Simulation summary

When Li2TbIn (Fm-3m) is calculated with DFT (PBEsol), the volume is 19.4 Å³/atom.

We ran DFT (r2SCAN) on LuYRh2 (P4/mmm) and found that its volume is 19.2 Å³/atom.

When Hg2SCN (C2/m) is calculated with optB88-vdW, the volume is 23.0 Å³/atom.

When LaMg2In (Fm-3m) is calculated with DFT (r2SCAN), the volume is 25.1 Å³/atom.

When LiRaP (P4/nmm) is calculated with r²SCAN+rVV10, the volume is 26.0 Å³/atom.

We ran DFT (r2SCAN) on NaSmGeS4 (P21) and found that its volume is 24.9 Å³/atom.

When YHgPb (I4/mmm) is calculated with DFT (r2SCAN), the volume is 26.7 Å³/atom.

When KTaW2O9 (C2) is calculated with DFT (r2SCAN), the volume is 14.3 Å³/atom.

When Na3LiBe2F8 (C2/c) is calculated with DFT (r2SCAN), the volume is 10.6 Å³/atom.

When NiCr2Se4 (C2/m) is calculated with DFT (r2SCAN), the volume is 18.8 Å³/atom.

We ran DFT (r2SCAN) on YBi2O4Br (P4/mmm) and found that its volume is 17.4 Å³/atom. When it is measured, the volume is 17.10 Å³/atom (diffraction).

We ran r²SCAN+rVV10 on CsAu3Cd4 (P4/mmm) and found that its volume is 25.2 Å³/atom.

When CsLiF2 (C2/c) is calculated with DFT (r2SCAN), the volume is 17.7 Å³/atom. Measurements on CsLiF2 (C2/c) find a volume of 17.88 Å³/atom (diffraction).

We ran DFT (r2SCAN) on ScTiN2 (R-3m) and found that its volume is 10.3 Å³/atom.

When CaBe2Si2 (I4/mmm) is calculated with r²SCAN+rVV10, the volume is 15.0 Å³/atom.

We ran DFT (r2SCAN) on CeRuN2 (P4/mmm) and found that its volume is 12.9 Å³/atom.

When Ca2AgTa3O10 (I-4m2) is calculated with DFT (r2SCAN), the volume is 14.0 Å³/atom.

We ran r²SCAN+rVV10 on tetragonal CsPb2Br5 and found that its volume is 33.5 Å³/atom.

When vysotskite (PdS) (P42/m) is calculated with r²SCAN+rVV10, the volume is 17.2 Å³/atom. Measurements on PdS (P42/m) find a volume of 17.08 Å³/atom (diffraction).

We ran DFT (r2SCAN) on YZn3P3 (P63/mmc) and found that its volume is 19.3 Å³/atom.

When TaOI2 (C2/m) is calculated with rev-vdW-DF2, the volume is 27.0 Å³/atom. As measured, it has a volume of 26.61 Å³/atom (293 K, diffraction).

When RbLi3S2 (C2/m) is calculated with DFT (r2SCAN), the volume is 20.7 Å³/atom.

We ran DFT (r2SCAN) on LiSb3O4Br2 (P1) and found that its volume is 18.7 Å³/atom.

We ran DFT (r2SCAN) on KMg(CO3)F (P-6) and found that its volume is 12.9 Å³/atom.